According to BLYP, TaCr8 (I4/mmm) (+3.38% shear strain between [100] and [001]) has an electronic density of states near the Fermi level (within about 0.2 eV) of 0.628 states/eV per atom.
At the r2SCAN level, Hf3Ni (I4/mmm) shows an electronic density of states near the Fermi level (within about 0.2 eV) of 1.117 states/eV per atom.
According to LDA, a sheet of WMo2ReS8 has an electronic density of states near the Fermi level (within about 0.2 eV) of 0.378 states/eV per atom.
When Fe2AlB2 (Cmmm) is measured, the ordered moment is 1.3 μB (for Fe, at 8 K, by neutron diffraction, on a powder). According to MS-PBEl, Fe2AlB2 MAB phase (+3.6% strain along the [100] axis, no transverse cell relaxation) has an electronic density of states near the Fermi level (within about 0.2 eV) of 0.207 states/eV per atom, a DOS spin polarization near EF of 24.91 %, a maximum site-projected spin moment of 1.515 Bohr magnetons, a strain energy Es of 15.35 meV atom⁻¹ and a uniaxial normal stress (compression negative) of 14.77 GPa.
According to MS-PBEl, Mo2Cr3C2 (C2/m) (-1.2% uniaxial strain along [100]) (remark: doubtful: the average over energy may be far from the value at the Fermi level itself, and can even change the other way) has an electronic density of states near the Fermi level (within about 0.2 eV) of 0.685 states/eV per atom.
According to HSE06, HfTi2CrC4 (C2/m) has an electronic density of states near the Fermi level (within about 0.2 eV) of 0.188 states/eV per atom, a DOS spin polarization near EF of 51.87 % and a maximum site-projected spin moment of 2.306 Bohr magnetons.
At the HSE06 level, Sc3GeN (Pm-3m) (under 12 GPa) shows an electronic density of states near the Fermi level (within about 0.2 eV) of 0.414 states/eV per atom.
At the HSE06 level, Nb2GaAl3 (R-3m) (remark: doubtful) shows an electronic density of states near the Fermi level (within about 0.2 eV) of 0.489 states/eV per atom.
At the HISS+SOC level, YPdAl5 (P4/mmm) (uniaxial strain ∥ [100]: -1%) shows an electronic density of states near the Fermi level (within about 0.2 eV) of 0.255 states/eV per atom.
According to LDA, In4PSb3 (R3m) (uniaxial strain ∥ [0001]: -1.5%) has an electronic density of states near the Fermi level (within about 0.2 eV) of 0.057 states/eV per atom.
At the rev-vdW-DF2 level, HfZrTiSe6 (Cm) (uniaxial strain ∥ [100]: +2%) shows an electronic density of states near the Fermi level (within about 0.2 eV) of 0.179 states/eV per atom, a strain energy Es of 2.862 meV atom⁻¹ and a uniaxial normal stress (compression negative) of 2.007 GPa.
At the HSE06 level, HfPd2Se6 (C2/m) (in the unit cell of PtPd2Se6) shows an electronic density of states near the Fermi level (within about 0.2 eV) of 0.253 states/eV per atom.